Within DFT (PBEsol), gold substituting for nickel (Au$_\text{Ni}$) in PdNi (P$\bar{6}$m2) (1 in 18) is found to have a unit cell dimension a of 2.657 Å, a unit-cell edge length c of 4.225 Å, a mean dopant-site bond length (CN = 12) of 2.704 Å and a relative variation of the volume per atom of 1.391 %.

Within DFT (PBEsol), the (10-10) surface of MnNbC2 (P63/mmc) (9.8 Å film) (remark: doubtful) is found to have a surface formation energy of 2.15 J m-2.

The (111) surface of Fe (Fm-3m) (3.9 Å film) was studied in DFT-LDA (remark: doubtful), where its work function Φ equals 5.41 eV. When Fe (Im-3m) is measured, the work function is 4.81 eV ((111) face).

A 2D form of Si$_6$As$_5$P was studied in DFT (PBE), where its E$_f$ equals -0.10 eV per atom.

Within DFT (PBEsol), neutral lithium at an interstitial site (Li$_\text{i}$) in CsYO$_2$ (P6$_3$/mmc) (32-atom cell) is found to have a maximum host-atom displacement of 0.501 Å.

MnAu$_2$ (I4/mmm) was studied in optB86b-vdW, where its magnetic moment equals 1.32 μ_B/atom. In experiments on it, the saturation moment per atom is 1.16 μB (in a saturating field, field-induced ferromagnetic state, above 20 kOe).

A neutral Al vacancy (site 2 of 2) in ScGa3Al2N6 (P3m1) (36-atom cell, from the pure elements) was studied in SevenNet-l3i5 (machine-learned potential), where its formation energy E$_f$ equals 8.74 eV.

Na$_4$BaS$_2$I$_2$ (P4/mmm) was studied in DFT (PBEsol), where its bulk modulus K equals 20 GPa.

Within r2SCAN meta-GGA, a Nb$_2$TaCN$_2$(110) slab (I4mm) (4.4 Å film) is found to have an avg. NN distance r$_{NN}$ of 2.141 Å, a slab thickness d between the centres of the outermost atoms of 2.681 Å and a smallest interatomic separation of 2.096 Å.

A (010) surface slab of PdAuSn$_8$ (about 12 Å thick (on the ordered crystal's own axes), with In for the outermost Sn) was studied in DFT (PBE) (remark: doubtful), where its density of states within about 0.2 eV of the Fermi energy equals 0.437 states/eV per atom.

A neutral nitrogen vacancy defect (Vac$_\text{N}$) (site 1 of 2) in phenacite-type germanium nitride (28-atom cell) was studied in DFT (PBEsol), where its mean radial shift ⟨Δr⟩ of the defect's first neighbours (negative if inward) equals -0.106 Å and its maximum host-atom displacement equals 0.107 Å.

A (100)-oriented surface of KZn2Ga2 (P4/nmm, no. 129) (film thickness 6.7 Å) was studied in DFT (PBE), where its work function Φ equals 3.05 eV.

WSiC$_2$ (R3m) was studied in DFT (PBEsol), where its Debye temperature from elastic constants equals 540.2 K.

Within DFT (PBE), an AgCu$_2$Sn(100) slab (Ama2) (8.9 Å film) is found to have a work function Φ of 4.51 eV.

Within PBE+D3(BJ), Sn$_2$Te$_3$Se (Cm) is found to have a D$_{calc}$ of 6.752 g/cm³, an avg. NN distance r$_{NN}$ of 2.900 Å, a unit cell dimension a of 13.27 Å, a length of lattice vector b of 4.177 Å, a unit-cell edge length c of 7.272 Å and a conventional unit-cell parameter β of 121.4 degrees.

A sheet of AgBiOCl2 (Cmcm) (1 layer) was studied in r2SCAN+D3(BJ), where its avg. NN distance r$_{NN}$ equals 2.421 Å, its z$_{max}$ − z$_{min}$ of the atomic positions equals 5.026 Å, its unit cell dimension a equals 3.543 Å and its length of lattice vector b equals 8.671 Å.